{"compound": "HfAsN", "space_group": "P4/nmm", "method": "DFT (PBEsol)", "remark": "without LO-TO splitting", "highest optical phonon frequency at Γ [cm⁻¹]": 689}
{"compound": "CoPtF6", "space_group": "R-3", "method": "r2SCAN meta-GGA", "remark": "without LO-TO splitting", "highest optical phonon frequency at Γ [cm⁻¹]": 558}
{"compound": "FrBe2BO3F2", "space_group": "R32", "method": "PET-MAD-S 1.6+D3(BJ) (machine-learned potential)", "remark": "without LO-TO splitting", "highest optical phonon frequency at Γ [cm⁻¹]": 1243}
{"compound": "Zr2N", "space_group": "I41/amd", "method": "SevenNet-0 (machine-learned potential)", "remark": "without LO-TO splitting", "highest optical phonon frequency at Γ [cm⁻¹]": 421}
{"compound": "TaVSi2P2", "space_group": "P4mm", "system": "on the lattice of TaVSi2As2", "method": "r2SCAN meta-GGA", "remark": "without LO-TO splitting", "highest optical phonon frequency at Γ [cm⁻¹]": 443}
{"compound": "Hg3Zn3S5Se", "space_group": "P3m1", "method": "Stillinger-Weber (force field)", "remark": "without LO-TO splitting", "highest optical phonon frequency at Γ [cm⁻¹]": 447}
{"compound": "NiAgBi4", "space_group": "P4/mmm", "method": "DFT (PBEsol)", "remark": "without LO-TO splitting", "highest optical phonon frequency at Γ [cm⁻¹]": 116}
{"compound": "Al4LaY", "space_group": "F-43m", "method": "r2SCAN meta-GGA", "remark": "without LO-TO splitting", "highest optical phonon frequency at Γ [cm⁻¹]": 353}
{"compound": "NiSn", "space_group": "P6/mmm", "method": "HSE06 hybrid DFT", "remark": "without LO-TO splitting", "highest optical phonon frequency at Γ [cm⁻¹]": 262}
{"compound": "RbFeF6", "space_group": "R-3m", "system": "on the lattice of RbRuF6", "method": "r2SCAN meta-GGA", "remark": "without LO-TO splitting", "highest optical phonon frequency at Γ [cm⁻¹]": 677}
{"compound": "Al4CO4", "space_group": "Cmc21", "system": "-2% uniaxial strain along [010]", "method": "r2SCAN+D3(BJ)-ATM", "remark": "without LO-TO splitting", "highest optical phonon frequency at Γ [cm⁻¹]": 933}
{"compound": "NbWMo4", "space_group": "Cmmm", "method": "SevenNet-l3i5 (machine-learned potential)", "remark": "without LO-TO splitting", "highest optical phonon frequency at Γ [cm⁻¹]": 214}
{"compound": "HfZr2", "space_group": "P6/mmm", "system": "-1.5% biaxial strain in the (0001) plane, other dimensions held", "method": "DFT (PBEsol)", "remark": "without LO-TO splitting", "highest optical phonon frequency at Γ [cm⁻¹]": 176}
{"compound": "Mg3HgSe4", "space_group": "R-3m", "method": "MACE-MPA-0 (machine-learned potential)", "remark": "without LO-TO splitting", "highest optical phonon frequency at Γ [cm⁻¹]": 307}
{"compound": "MnCrB2", "space_group": "Amm2", "system": "on the lattice of WCrB2", "method": "HSE06 hybrid DFT", "remark": "doubtful: the cells may be in different spin or electronic states, so their differences needn't come from the stated change; without LO-TO splitting", "highest optical phonon frequency at Γ [cm⁻¹]": 692}
{"compound": "MgAg2TiSe4", "space_group": "I-4", "system": "+1.5% shear strain between [110] and [001]", "method": "DFT (PBEsol)", "remark": "without LO-TO splitting", "highest optical phonon frequency at Γ [cm⁻¹]": 319}
{"compound": "CuAu-ordered copper indium selenide", "method": "r2SCAN meta-GGA", "remark": "without LO-TO splitting", "highest optical phonon frequency at Γ [cm⁻¹]": 208, "experiment": "CuInSe2 (I-42d): highest zone-centre phonon = 212 cm⁻¹ (unpolarised far-infrared reflectivity)"}
{"compound": "Ba4P2FBr", "space_group": "P2/m", "method": "DFT (PBEsol)", "remark": "without LO-TO splitting", "highest optical phonon frequency at Γ [cm⁻¹]": 238}
{"compound": "CaMgRh2N2", "space_group": "Fmmm", "method": "HSE06 hybrid DFT", "remark": "without LO-TO splitting", "highest optical phonon frequency at Γ [cm⁻¹]": 859}
{"compound": "HgP2", "space_group": "P63/mmc", "system": "at 8 GPa", "method": "r2SCAN+D3(BJ)", "remark": "doubtful: it relaxed to a cell whose proportions differ from the given one's by over 8%; without LO-TO splitting", "highest optical phonon frequency at Γ [cm⁻¹]": 500}
{"compound": "Zn4S2SeTe", "space_group": "Pm", "system": "-0.8% uniaxial strain along [100]", "method": "DFT (PBEsol)", "remark": "without LO-TO splitting", "highest optical phonon frequency at Γ [cm⁻¹]": 316}
{"compound": "Heusler ScPd2In", "method": "optB88-vdW", "remark": "without LO-TO splitting", "highest optical phonon frequency at Γ [cm⁻¹]": 197}
{"compound": "KNaZn2P2", "space_group": "P-3m1", "method": "PET-OMat-S (machine-learned potential)", "remark": "without LO-TO splitting", "highest optical phonon frequency at Γ [cm⁻¹]": 315}
{"compound": "Ti5Ir", "space_group": "P4/mmm", "method": "PET-OMAD-S (machine-learned potential)", "remark": "without LO-TO splitting", "highest optical phonon frequency at Γ [cm⁻¹]": 289}